Simulation summary

Within DFT (PBEsol), CuRh (space group P-6m2) (remark: doubtful) is found to have a magnetic moment of 0.09 μB per atom.

Within DFT (PBEsol), CdMnTe2 (space group Cmmm) (+2% biaxial strain in the (100) plane, other dimensions held) is found to have a magnetic moment of 0.00 μB per atom.

LiO12Te3V (space group P2) was studied in DFT (r2SCAN), where its magnetic moment equals 0.00 μB per atom.

MnRuPtCo (space group P4mm) was studied in DFT-LDA (remark: not the ground state), where its magnetic moment equals 1.11 μB per atom.

Within DFT (PBE), L10 FeNi (space group P4/mmm) is found to have a magnetic moment of 1.63 μB per atom. When FeNi (alloy, Fm-3m) is measured, the saturation moment per atom is 1.64 μB (magnetic induction).

Within LAK, Co2AlNi (space group P-6m2) is found to have a magnetic moment of 1.05 μB per atom.

HfReTe4 (space group P3m1) was studied in DFT-LDA, where its magnetic moment equals 0.12 μB per atom.

Al6NiO12Sr2 (space group R-3) was studied in DFT (r2SCAN), where its magnetic moment equals 0.10 μB per atom.

gamma′-NNi4 was studied in vdW-DF-C09, where its magnetic moment equals 0.26 μB per atom.

Co2Cu (space group I4/mcm) was studied in DFT (PBE), where its magnetic moment equals 1.18 μB per atom.

MnSe (space group Fm-3m) was studied in hybrid DFT (HSE06), where its magnetic moment equals 2.47 μB per atom.

Within DFT (PBE), MoNi (space group P4/mmm) is found to have a magnetic moment of 0.04 μB per atom.

Within PBE+U, Gd2Cd3Bi4 (space group Cmce) is found to have a magnetic moment of 1.63 μB per atom.

Within PW91, a two-dimensional (2D) nanosheet of Cl6FeSc (+2% biaxial strain in its plane) is found to have a magnetic moment of 0.62 μB per atom.

Cr2O4Si (space group Fddd) (+3% uniaxial strain along [001]) was studied in DFT-LDA, where its magnetic moment equals 0.00 μB per atom.

Within DFT (r2SCAN), F2NaO2V (space group P21/m) is found to have a magnetic moment of 0.00 μB per atom.